- AlIn4As5 (R3m, rhombohedral), +3% shear, axes [0001] and [1-100]: PET-OMAD-S+D3(BJ) (machine-learned potential) strain energy 1.671 meV atom⁻¹, tangential stress 0.664 GPa
- FeTe (Cmme, orthorhombic), +2.4% biaxial strain parallel to (001): rev-vdW-DF2 average volume per atom 22 A^3/atom; vs experiment: unstrained FeTe (P63/mmc): volume = 17.67 Å³/atom (diffraction)
- Sc2GaAl2N5 (R3m): PET-OMAD-S (machine-learned potential) (remark: without LO-TO splitting) highest optical phonon frequency at Γ 775 cm^-1
- InZr2C MAX phase (P63/mmc, hexagonal): r²SCAN DOS within ~0.2 eV of E_F 0.262 states/eV per atom
- α-SnCN2H5I3 (Amm2): r²SCAN average volume per atom 22 A^3/atom; vs experiment: volume = 21.13 Å³/atom (340 K, diffraction)
- CdGaInO4 (R3m, rhombohedral): GGA-PBEsol average volume per atom 13 A^3/atom
- MnGeP3 (Pnma, orthorhombic): GGA-PBE maximum site-projected spin moment 2.100 μB
- In5BN6 (P31m, trigonal): GFN1-xTB (tight binding) bulk modulus B 99 GPa